First-principles data

Calculations on intermetallic Ag5CuSn2 (space group Pm) with DFT (PBE) yield a minimum first-shell distance around Ag of 2.870 Å and a longest Ag bond length in the first coordination shell of 3.091 Å.

Calculations on Mo4SSe7 (space group P3m1) with GFN1-xTB (tight binding) (remark: doubtful: it relaxed to a cell whose proportions differ from the given one's by over 8%) yield a calculated energy gap of 0.55 eV.

Calculations on monoclinic Ni4B3 ((100) plane strained biaxially by -1.5%) with DFT (PBE) yield an electronic DOS in a window of about ±0.4 eV centered on the Fermi energy of 0.449 states/eV per atom, an E_strained − E_unstrained of 4.299 meV per atom and an average in-plane normal stress (+ tensile, − compressive) of -5.518 GPa.

Calculations on intermetallic VGa3 (space group Pm-3n) (pressurized to 15 GPa) with DFT (PBE) (remark: not the ground state) yield a magnetic moment per atom of 0.11 Bohr magnetons per atom.

Calculations on magnesium copper zinc oxide (MgCuZn2O4) (space group P3m1) with SevenNet-l3i5 (machine-learned potential) yield a stiffness matrix element C44 of 27.48 GPa, a VRH Poisson's ratio of 0.389, a longitudinal wave velocity of the polycrystalline aggregate of 5.604 km/s, a transverse elastic wave velocity in the polycrystal of 2.393 km/s and a θD from the mean sound velocity of 349.9 K.

With revPBE, we obtain for an isolated sheet of lead selenide (PbSe) (-0.5% in-plane uniaxial strain perpendicular to the shortest lattice vector) an electron effective mass of 0.12 m_0.

Calculations on cesium manganese tin telluride (Cs2MnSnTe4) (space group Fddd) (uniaxial [010] strain of +3.6%) with BLYP yield an orientationally averaged effective hole mass (harmonic average) of 0.303 m_0, a largest atomic spin magnetic moment of 4.568 Bohr magnetons, an E_strained − E_unstrained of 2.025 meV per atom and a σ_uniaxial (tensile > 0) of 0.379 GPa.

Calculations on HfZr3O8 (space group Amm2) with DFT (r2SCAN) yield an atomic volume of 11.2 Å³/atom.

As measured, unstrained ZnS (F-43m) has a highest zone-centre phonon of 276.9 cm⁻¹ (inelastic neutron scattering at room temperature). Calculations on zinc blende ZnS ((001) plane strained biaxially by -1%) with DFT-LDA (remark: without LO-TO splitting) yield a highest Γ-point phonon frequency of 298 1/cm.

Experiment gives NiFe (P4/mmm) a volume of 11.49 Å³/atom (diffraction). Calculations on intermetallic NiFe (space group P4mm) with EAM (force field) yield an atomic volume of 11.3 Å³/atom.

With PBE+D2, we obtain for intermetallic MnCo7 (space group Cmm2) an electronic DOS in a window of about ±0.2 eV centered on the Fermi energy of 1.106 states/eV per atom, a spin polarisation in the vicinity of the Fermi level of -41.18 % and a largest atomic spin magnetic moment of 2.652 Bohr magnetons.

With DFT (PBEsol), we obtain for barium titanium tin oxide (Ba2TiSnO6) (space group P4/mmm) (pressurized to 4 GPa) an a of 5.689 Å, a length of lattice vector c of 4.041 Å, a volumetric mass density of 6.822 g/cm^3, an average nearest-neighbor distance of 2.153 Å and a mean distance between the barium site and the 12 closest atoms of 2.849 Å.